DFT results

Formula  Space group  System  Functional  Remark  Result  lab value
Al4Te2SeS  P3m1  -  PBE+D3(BJ)  -  density 3.699 g/cm³; mean distance to the nearest neighbour 2.518 Å; lattice constant a 3.856 Å; lattice constant c 16.53 Å; mean distance from the Al site to its 4 nearest neighbours 2.540 Å  -
rock-salt NaF  Fm-3m  [001], [110] shear strain component = +1.5%  GW (G0W0 from PBE)  -  calculated smallest direct gap 10.26 eV  unstrained NaF (Fm-3m): band gap = 12.0 eV (298 K, approximate value)
ScGe2SbTe5  P3m1  [1-100] axis strained uniaxially by -0.8%  rev-vdW-DF2  -  mean transverse strain 0.208 %  -
HfGe4SiN8  C2/m  -  PBE  -  electron effective mass 0.19 m_e  -
SnTiBa2O6  Pmm2  -  PBEsol  -  volume 13 Å³/atom  -
Ni2SiO4  Fd-3m  spin-restricted  PBEsol  -  volume 9 Å³/atom  Ni2SiO4 (Fd-3m): volume = 9.30 Å³/atom (296 K, diffraction)
cotunnite-type PbF2  -  (010) in-plane biaxial strain of +0.5%  HSE06@PBE  -  calculated band gap 5.5 eV  unstrained PbF2 (phase not stated): band gap = 5.8 eV (300 K)
ZrHfSe3Te  P3m1  (0001) in-plane biaxial strain of -1.5%  optB88-vdW  -  density of states within about 0.2 eV of the Fermi level 0.191 states/eV per atom  -
NbAlO4  Pbcn  (001) in-plane biaxial strain of -2.4%  r2SCAN  -  lattice constant a 4.371 Å; lattice constant b 11.03 Å; lattice constant c 4.859 Å; density 5.215 g/cm³; mean distance to the nearest neighbour 1.875 Å; shortest distance from Nb to its first shell of neighbours 1.896 Å  -
AlGaAs2  P3m1  -  PBE+D3(BJ)  without LO-TO splitting  highest zone-center phonon 363 cm-1  -
Y2GaN3  P3m1  -  GW (G0W0 from PBE)  -  calculated band gap 1.6 eV  -
bcc La  -  at a pressure of 1 GPa  SCAN  -  density of states within about 0.2 eV of the Fermi level 2.673 states/eV per atom; mean Fermi velocity 3.089 10⁵ m/s  -
WO3  Pm-3m  -  PBE  without LO-TO splitting  highest zone-center phonon 550 cm-1  -
RhIn3  P42/mnm  -  r2SCAN  -  density of states within about 0.4 eV of the Fermi level 0.263 states/eV per atom  -
Ni3PtCo3W  P-4m2  -  r2SCAN  -  volume 12 Å³/atom  -
SnMg4SiO8  P2/m  at a pressure of 3 GPa  PBE  -  volume 10 Å³/atom  -
CuLaOSe  P4/nmm  lattice fixed to that of LaCuOTe  HSE06  -  calculated band gap 2.1 eV  unstrained CuLaOSe (P4/nmm): band gap = 2.8 eV (powder, diffuse reflectance absorption edge)
V2FeCuO6  R3  -  PBE+U  -  largest spin moment on one atom 4.290 μB  -
BaLiAs  P-6m2  -  SevenNet-l3i5 (machine-learned potential)  -  volume 28 Å³/atom  -
In3PdNi2  Cmmm  at a pressure of 6 GPa  r2SCAN  -  density of states within about 0.2 eV of the Fermi level 0.444 states/eV per atom  -
AlInSb2  P-4m2  [001], [110] shear strain component = +1.5%  LDA  -  lowest optical phonon at the zone centre (negative if imaginary) 47.49 cm⁻¹  -
argutite (GeO2)  -  at a pressure of 3 GPa  rigid-ion Morse (force field)  -  volume 9 Å³/atom  GeO2 (P42/mnm) at ambient pressure: volume = 9.22 Å³/atom (diffraction)
Ga2In2As3F3  R3  -  LDA  -  formation energy -0.9 eV/atom  -
SnHfSi2O8  I-4m2  (001) in-plane biaxial strain of -1.2%  HSE06@PBE  -  calculated smallest direct gap 4.561 eV  -